DFT results

Q: What does PBE give for Al1 Mo2 (space group Fm-3m)?
A: The density of electronic states g(E) within roughly 0.2 eV on either side of the Fermi level is 1.289 states/eV per atom and the mean Fermi velocity ⟨vF⟩ is 3.293 10⁵ m/s.

Task: estimate the PBE result for Hf1 O6 Sr2 Zr1 (space group P4mm).
Answer: total energy with respect to the P4/mmm structure -1.08 meV atom⁻¹

Q: What does PBEsol give for CdZnO2 (space group P3m1) (+1.5% biaxial strain in the (0001) plane, other dimensions held)?
A: The strain energy per atom is 4.093 meV atom⁻¹ and the ⟨σ∥⟩ (tension positive) is 3.317 GPa.

Q: What does r2SCAN give for Cl6 In1 K3 (space group Fm-3m)?
A: The calculated band gap is 4.4 eV.

Q: What does MACE-MPA-0 (machine-learned potential) give for Al2 N2 Sc3 Ta3 (space group Amm2) (+1% strain applied along the [100] axis)?
A: The strain energy per atom is 0.732 meV atom⁻¹ and the uniaxial stress (tension positive) is 1.492 GPa.

Q: What does GFN1-xTB (tight binding) give for elemental silicon?
A: The modulus of rigidity (Hill average) is 46.81 GPa, the E_VRH is 118.4 GPa, the elastic constant C11 is 129.1 GPa, the elastic constant C12 is 61.46 GPa, the elastic constant C44 is 58.20 GPa and the Voigt-Reuss-Hill Poisson ratio ν_VRH is 0.265.
Experimentally, it has a shear modulus of 65.97 GPa (298 K), a Young's modulus of 160 GPa (roughly), a C11 of 166 GPa (single crystal, 300 K), a C12 of 63.9 GPa (diamond cubic, single crystal, 300 K, picosecond acoustics phonon imaging), a C44 of 79.2 GPa (293 K) and a Poisson's ratio of 0.28 (cubic).

Q: What does PBEsol give for Be1 Ge1 P2 (space group I-42d) ([001] axis strained by +3%, remaining dimensions unchanged)?
A: The average distance from each atom to its closest neighbor is 2.228 angstrom, the min. Ge–1NN distance is 2.353 angstrom and the largest Ge–ligand distance in the first coordination shell is 2.353 angstrom.

Task: estimate the LDA result for PbSe (space group P63/mmc).
Answer: calculated band gap 1.0 eV
When PbSe (phase not stated) is measured, the band gap is 0.26 eV (298 K, direct, at L, optical absorption).

Q: What does PBEsol give for CaRuO3 (space group I4/mcm) (on the lattice of SrRuO3)?
A: The net magnetization is 0.3 μ_B/atom.

Q: What does PBE give for Hg3 Mg3 S1 Se5 (space group Cm)?
A: The lattice parameter a is 7.479 angstrom, the unit-cell parameter b is 12.96 angstrom, the lattice constant c is 7.394 angstrom, the crystal density is 5.421 g/cc, the average distance from each atom to its closest neighbor is 2.579 angstrom and the β (conventional cell) is 109.7 °.

Q: What does PBEsol give for C1 Li2 Mg2 S1 (space group P4mm) (remark: doubtful)?
A: The harmonic average of the effective mass of holes over crystal directions is 1.589 m_e.

Task: estimate the PBE result for C2 Ga1 Nb1 (space group P63mc) (lattice parameters set to GaVC2 values) (remark: without LO-TO splitting).
Answer: highest-frequency Γ mode without LO–TO splitting 828 cm⁻¹

Task: estimate the PBEsol result for wurtzite aluminium arsenide.
Answer: static dielectric constant ε0 12
In experiments on AlAs (zincblende, F-43m), the static permittivity is 10.06.

Task: estimate the PBE0@PBE result for Li2CaSiO4 (space group I-42m).
Answer: calculated Eg (direct) 8.484 eV

Q: What does LDA give for orthorhombic tridymite (silicon dioxide) (space group C2221)?
A: The volume is 13 Å^3/atom.
When SiO2 (C2221) is measured, the volume is 15.08 Å³/atom (diffraction).

Q: What does GFN1-xTB (tight binding) give for anatase titania (-1% biaxial strain parallel to (110)) (remark: without LO-TO splitting)?
A: The highest-frequency Γ mode without LO–TO splitting is 555 cm⁻¹.
Experimentally, unstrained TiO2 (anatase, I41/amd) has a highest zone-centre phonon of 639 cm⁻¹ (powder, Raman).